DFT results

Ta$_2$NbRu (P4/mmm), -2.25% biaxial strain parallel to (100), zero out-of-plane strain | DFT-PBEsol (remark: without LO-TO splitting) | highest phonon wavenumber at q = 0 (without LO–TO splitting): 277 1/cm
SrMgAu$_2$Si$_2$ (P$\bar{3}$m1) | DFT-r2SCAN | volume: 20.3 Å^3/atom
LuNbS₄ (C2/c) | SevenNet-l3i5+D3(BJ) (machine-learned potential) | E$_{form}$: -1.39 eV per atom
GaAlNSb (Cc) | DFT-HSE06 | conduction-band effective mass: 0.12 m₀
K$_3$F$_2$Br (Immm) | DFT-r2SCAN (remark: doubtful) | harmonic mean of the directional hole effective masses: 1.576 m₀
InAl4PAs4 (R3m), -0.75% uniaxial strain along [0001] | GFN1-xTB (tight binding) | energy relative to the unstrained structure: 0.331 meV atom⁻¹ | uniaxial normal stress (compression negative): -0.645 GPa
α-quartz SiO2 (P3221), -2% biaxial strain in the (0001) plane | DFT-r2SCAN | computed direct gap E$_g$,dir: 6.982 eV [observed: unstrained SiO2 (P42/mnm): optical gap = 8.75 eV (single crystal, 290 K, optical absorption threshold)]
MoN (P6$_3$/mmc), 6 GPa | DFT-r2SCAN | lattice parameter a: 2.830 Å | length of lattice vector c: 11.34 Å | mass per unit volume: 9.286 g cm⁻³ | ⟨d$_{NN}$⟩: 2.146 Å | shortest center-to-vertex distance in the N coordination polyhedron: 2.128 Å | largest N–ligand distance in the first coordination shell: 2.199 Å [observed: MoN (phase not stated) at ambient pressure: density = 9180 kg/m³]